Simulation summary

- CoAg in P3m1: EAM (force field) mean atomic volume 14.3 A^3/atom
- CaMgTi4O10 in Amm2, uniaxial strain ε = +0.5% along [001]: DFT (r2SCAN) mean atomic volume 13.9 A^3/atom
- Ca8Mg6AlCd in Cmmm: SevenNet-l3i5 (machine-learned potential) mean atomic volume 29.9 A^3/atom
- T′-La2CuO4 in I4/mmm: DFT (r2SCAN) mean atomic volume 14.3 A^3/atom; vs experiment: La2CuO4 (Cmce): volume = 13.63 Å³/atom (diffraction)